DFT results

GGA-PBEsol predicts that GaScAl₂O₆ (gallium scandium aluminum oxide) in R3 (-1% biaxial strain in the (0001) plane) has a cell length a of 4.929 Å, a lattice constant c of 13.34 Å, a ρ of 4.697 g/cm3, an average nearest-neighbor distance of 1.889 Å, a min. Al–1NN distance of 1.857 Å and a largest Al–ligand distance in the first coordination shell of 1.972 Å.

GGA-PBEsol predicts that Mg2ScTa in Pmm2 (remark: without LO-TO splitting) has a highest-frequency Γ mode without LO–TO splitting of 309 cm⁻¹.

GGA-PBE predicts that NaCuInS3 in Imm2 has an E_f of -0.37 eV atom⁻¹.

SevenNet-0 (machine-learned potential) gives ilmenite-type ZnSiO₃ in R3̄ a volume of 9.4 Å³ per atom. Experimentally, ZnSiO3 (C2/c) has a volume of 11.05 Å³/atom (diffraction).

r²SCAN gives YIn2N3 in P-3m1 an elastic constant C33 of 330.9 GPa, an elastic constant C44 of 83.05 GPa, a ν (Hill average) of 0.269, a longitudinal sound velocity vl (polycrystalline) of 6.377 km/s, a shear sound speed (polycrystalline) of 3.587 km/s and a θD^el of 501.8 K.

GGA-PBE gives TiSiO₄ in Pmma (+0.75% biaxial strain in the (001) plane) a largest Si–ligand distance in the first coordination shell of 1.636 Å and an out-of-plane strain ε⊥ for the (001) orientation of -1.088 %.

CHGNet 0.3.0+D3(BJ) (machine-learned potential) gives ordered Hf₀.₇₅Zr₀.₂₅S₂ in C2/m (+1% uniaxial strain along [001]) a volume of 22.2 Å³ per atom.

r²SCAN predicts that α-Li₃N (+0.5% uniaxial strain along [0001]) has a total energy per atom referenced to zero strain of 0.087 meV/atom and a tension-positive uniaxial stress of 0.743 GPa.

GGA-PBE predicts that an atomically thin sheet of HgPSe₂S has an ionization potential (IP) of 5.77 eV.

MACE-MPA-0 (machine-learned potential) gives ZnSnO2 in P4mm (remark: doubtful: it includes the strain energy of another functional's geometry) an E_f of -1.24 eV atom⁻¹.

GFN1-xTB (tight binding) predicts that WMoS2Se2 in P-6m2 (remark: doubtful: it relaxed to a cell whose proportions differ from the given one's by over 8%) has a lowest Γ-point phonon frequency excluding acoustic modes (imaginary reported as negative) of 24.33 cm⁻¹.

r²SCAN gives double perovskite Ba₂ZnMoO₆ (at 16 GPa) a volume of 12.2 Å³ per atom.

rigid-ion Morse (force field) predicts that Ba4ZrSnO8 in C2/m has a VRH shear modulus G of 51.60 GPa, a polycrystalline Young's modulus (Hill) of 133.1 GPa, a ν (Hill average) of 0.290, a longitudinal sound velocity vl (polycrystalline) of 5.263 km/s, a shear sound speed (polycrystalline) of 2.862 km/s and a θD^el of 371.9 K.

GGA-PBE predicts that Mn₃CdZn₂ intermetallic in Cmmm has an electronic density of states near the Fermi level (within about 0.2 eV) of 0.836 states/eV per atom, a spin polarization near EF of -53.04 % and a largest local spin magnetic moment μ_spin of 3.126 μB.

PET-OMAD-S (machine-learned potential) predicts that rutile MgF₂ in P4₂/mnm (-3.6% biaxial strain in the (001) plane) has a volume of 10.5 Å³ per atom. In experiments on unstrained MgF2 (P42/mnm), the volume is 10.88 Å³/atom (diffraction).

GGA-PBEsol gives antifluorite Mg₂Pb (+3% uniaxial strain along [001], other dimensions held) a lowest Γ-point phonon frequency excluding acoustic modes (imaginary reported as negative) of 163.4 cm⁻¹.

SevenNet-0 (machine-learned potential) gives NaV4BiO8 in R3m (remark: doubtful: it relaxed to a cell whose proportions differ from the given one's by over 8%) an incompressibility of 131 GPa.

PBE+U predicts that SrMn₄AlO₇ (strontium manganese aluminum oxide) in Cmc2₁ has an E_f of -2.31 eV atom⁻¹.

PET-OMat-S (machine-learned potential) predicts that Sn8Ge7C in F-43m (remark: without LO-TO splitting) has a highest-frequency Γ mode without LO–TO splitting of 406 cm⁻¹.

LDA predicts that Al₃SbAs₂ in P3m1 (-3% biaxial strain in the (0001) plane) has a calculated energy gap of 0.36 eV.

PET-MAD-S 1.6 (machine-learned potential) gives Ta₂NbWAl₁₂ intermetallic in Pmmm (at 5 GPa) a volume of 14.9 Å³ per atom.

GGA-PBEsol gives NiAs-type CrAs a volume of 15.3 Å³ per atom. When CrAs (Pnma) is measured, the volume is 15.57 Å³/atom (diffraction).

GGA-PBE predicts that Na₂LiAs₃S₆ in P2/m has a ρ of 3.504 g/cm3, an average nearest-neighbor distance of 2.528 Å, a cell length a of 6.413 Å, a b of 3.767 Å, a lattice constant c of 9.229 Å and an angle β between the conventional lattice vectors a and c of 92.34 degrees.

GGA-PBEsol predicts that Hf₂VC₃ (hafnium vanadium carbide) in P2₁/m has an electronic density of states near the Fermi level (within about 0.4 eV) of 0.329 states/eV per atom and a ΔE vs. P2/m order of -33.22 meV/atom.